Simulation summary

Q: What does DFT-r2SCAN give for AuH3Na2 [Immm]?
A: The atomic volume is 13.7 Å3/atom.

Q: What does DFT-r2SCAN give for AuO4Ta [C2/c]?
A: The atomic volume is 13.5 Å3/atom.

Q: What does DFT-PBE give for GeTe5Tl2 [I4/mcm]?
A: The atomic volume is 34.2 Å3/atom.

Task: estimate the DFT-r2SCAN result for O3Tl2 [C2/m].
Answer: atomic volume 15.1 Å3/atom
In experiments on O3Tl2 (Ia-3), the volume is 14.65 Å³/atom (diffraction).

Q: What does r2SCAN+rVV10 give for CsNa2S4Ta [Ama2]?
A: The atomic volume is 34.1 Å3/atom.

Task: estimate the DFT-r2SCAN result for HfO2 [P63/mmc].
Answer: atomic volume 10.4 Å3/atom
When HfO2 (P21/c) is measured, the volume is 11.53 Å³/atom (diffraction).

Q: What does DFT-PBE give for BaBr2ClCs [Pnma]?
A: The atomic volume is 41.6 Å3/atom.

Q: What does DFT-r2SCAN give for Al4Au4U [I4/mmm]?
A: The atomic volume is 18.6 Å3/atom.

Task: estimate the DFT-r2SCAN result for OS4Sr4Zn [R-3m] (no spin).
Answer: atomic volume 24.5 Å3/atom

Task: estimate the DFT-r2SCAN result for Er7Ir2Po2 [Imm2].
Answer: atomic volume 26.8 Å3/atom

Q: What does r2SCAN+U give for Fe6Mg5O11 [C2]?
A: The atomic volume is 9.9 Å3/atom.

Q: What does DFT-r2SCAN give for BeF4Mn [I41/amd]?
A: The atomic volume is 10.7 Å3/atom.

Q: What does DFT-r2SCAN give for Co3FeMn2Sb3 [Imm2]?
A: The atomic volume is 16.2 Å3/atom.

Task: estimate the DFT-r2SCAN result for AgB2CuS4 [I-4].
Answer: atomic volume 15.1 Å3/atom

Task: estimate the DFT-PBE result for I2Pb [P31c].
Answer: atomic volume 47.6 Å3/atom
Experimentally, I2Pb (R-3m) has a volume of 41.84 Å³/atom (diffraction).

Task: estimate the r2SCAN+rVV10 result for AgBaCuTe2 [P3m1].
Answer: atomic volume 28.9 Å3/atom

Task: estimate the DFT-r2SCAN result for Ca2CuPt [Amm2].
Answer: atomic volume 23.1 Å3/atom

Q: What does DFT-r2SCAN give for Sc4CoC2O [P63/mmc] (no spin)?
A: The atomic volume is 13.3 Å3/atom.

Task: estimate the DFT-r2SCAN result for H4Ti3Zr [Fm-3m].
Answer: atomic volume 10.7 Å3/atom

Task: estimate the r2SCAN+rVV10 result for HMn3O5Sc [C2/m].
Answer: atomic volume 11.6 Å3/atom

Task: estimate the DFT-r2SCAN result for H2O [P41212].
Answer: atomic volume 8.1 Å3/atom
Experiment gives it a volume of 8.59 Å³/atom (diffraction).

Q: What does DFT-r2SCAN give for Br6Cl14Cs10Cu9 [Imm2]?
A: The atomic volume is 31.4 Å3/atom.

Q: What does DFT-r2SCAN give for CuGa3Nb2 [Cmcm]?
A: The atomic volume is 14.8 Å3/atom.

Task: estimate the r2SCAN+rVV10 result for YBiO2Br2 [P4mm].
Answer: atomic volume 20.4 Å3/atom